Calculated properties

Calculations on tetragonal BVO (BiVO4) (P4/nbm) (uniaxial strain ∥ [100]: +1.6%) with B3LYP yield a calculated min. direct gap of 2.651 eV.
Calculations on a sheet of Hf3Se5S (+0.8% biaxial strain in its plane) with DFT-PBE yield a calculated E_g of 0.82 eV.
With DFT (LDA), we obtain for VWO5 (Pmn21) (+1.2% biaxial strain in the (001) plane) a density of states N(E) averaged over approximately E_F ± 0.4 eV of 0.218 states/eV per atom, a spin polarization P close to the Fermi level of 60.19 % and a max. atomic spin moment m_s of 0.751 μ_B.
With PBE+D3(BJ), we obtain for ZrTe2 (P-3m1) (on the lattice of RhTe2) a density of states N(E) averaged over approximately E_F ± 0.2 eV of 0.419 states/eV per atom and a Fermi velocity averaged over the Fermi surface of 4.613 10⁵ m/s.
Calculations on tetragonal ZrTaC2 (P4/mmm) with DFT-PBEsol yield a stiffness matrix element C13 of 115.6 GPa, a stiffness matrix element C33 of 644.6 GPa, a stiffness matrix element C44 of 181.9 GPa, a ν_VRH of 0.210, a longitudinal sound velocity v_l (polycrystalline) of 7.345 km/s and a transverse sound velocity v_t of the polycrystalline aggregate of 4.447 km/s.
With DFT-PBEsol, we obtain for cubic cesium hexafluoronickelate(IV) (Cs2NiF6) (Fm-3m) a calculated E_g of 1.52 eV.
With DFT-PBE, we obtain for hexagonal Laves phase TiFe2 (uniaxial strain ∥ [0001]: +2.4%) (remark: doubtful) an avg. transverse strain ε_T of -0.584 %.
With DFT-PBE, we obtain for rhombohedral MoSi7C8 (R3m) (at 6 gigapascals) a volume of 10.5 Å³ per atom.
Calculations on beta-gallium(II) sulfide (P63/mmc) with DFT (LDA) yield a volume of 20.9 Å³ per atom. In experiments on it, the volume is 21.57 Å³/atom (diffraction).
Calculations on MnCo3 (Pm-3m) with DFT-PBEsol yield a volume of 10.1 Å³ per atom.
Calculations on rhombohedral ZrSiS4 (R-3m) with DFT-PBEsol yield a formation energy of -0.66 eV atom⁻¹.
With DFT-r2SCAN, we obtain for rhombohedral SrV2Bi2O7 (R32) a magnetic moment per atom of 0.00 μ_B/atom.
Calculations on rhombohedral MgZnO2 (R3m) with LAK yield a calculated E_g of 2.36 eV. In the lab, Mg0.5Zn0.5O (alloy) shows a band gap of 4.5 eV (film).
Calculations on monoclinic Hf3SiO8 (P2/m) with DFT-PBE yield a volume of 11.4 Å³ per atom.
With PBE+D3(BJ), we obtain for a 2D slab of boron antimonide (BSb) a conduction band minimum below the vacuum level of 4.19 eV.
With PET-OMAD-S (machine-learned potential), we obtain for tetragonal InAsN2 (P-4m2) a formation energy of 0.46 eV atom⁻¹.
Calculations on a 2D slab of InGaSe2 with HSE03 (remark: doubtful) yield an ionization potential (IP) of 6.46 eV.
Calculations on C14 ScOs2 (uniaxial strain ∥ [1-100]: +1.5%) with DFT-PBE yield a volume of 16.8 Å³ per atom.
With PBEsol+D3, we obtain for monoclinic NaLiP2Se4 (Cm) (remark: doubtful: it includes the strain energy of another functional's geometry) a formation energy of -0.52 eV atom⁻¹.
With DFT-r2SCAN, we obtain for hexagonal WPb2 (P6222) a density of states N(E) averaged over approximately E_F ± 0.2 eV of 0.583 states/eV per atom.
Calculations on Sn2GeSiO8 (P2/m) with PET-MAD-S 1.6 (machine-learned potential) yield a volume of 10.3 Å³ per atom.
With rev-vdW-DF2, we obtain for VMo3STe7 (P3m1) a formation energy of -0.33 eV atom⁻¹.
Calculations on zinc telluride (ZnTe) ((001) in-plane biaxial strain of +1.2%) with revPBE+D3(BJ) yield a lowest optical phonon frequency at Γ (imaginary shown as negative) of 186.7 1/cm.
Calculations on tetragonal zirconium nitride fluoride (ZrNF) (P42/mmc) with SevenNet-0 (machine-learned potential) yield a ΔE vs. F-43m order of 150.6 meV atom⁻¹.
Calculations on B2 ruthenium aluminide with DFT-r2SCAN (remark: without LO-TO splitting) yield a highest-frequency Γ mode without LO–TO splitting of 324 1/cm.
Calculations on In6P2As3Sb (P3m1) (+1% biaxial strain in the (0001) plane) with DFT-PBEsol yield a volume of 22.9 Å³ per atom.
Calculations on YLuSi2O7 (C2) (at 4.5 GPa) with DFT-PBEsol yield a maximum distance from O to its first-shell neighbors of 1.635 Å and a volume strain ε_V of -2.982 %.
With DFT-PBE, we obtain for monoclinic Sc2AlN3 (C2/m) an avg. NN distance at the Al site (6 neighbors) of 2.161 Å.
Calculations on trigonal rubidium hexafluorotitanate (Rb2TiF6) (P-3m1) with DFT-PBE yield a calculated min. direct gap of 4.856 eV.
With vdW-DF-cx, we obtain for rhombohedral antimony(III) telluride (Sb2Te3) (R-3m) (remark: without LO-TO splitting) a highest-frequency Γ mode without LO–TO splitting of 165 1/cm. In the lab, it shows a highest zone-centre phonon of 166.4 cm⁻¹ (Raman).
Calculations on alpha-silicon nitride (at 1.5 gigapascals) with DFT-PBE yield a calculated E_g of 4.64 eV. Experimentally, Si3N4 (P31c) at ambient pressure has an optical gap of 5.6 eV (powder, diffuse reflectance edge).
With LAK, we obtain for Sb10Te3 (R-3m) (+3% biaxial strain in the (0001) plane) a density of states N(E) averaged over approximately E_F ± 0.4 eV of 0.212 states/eV per atom.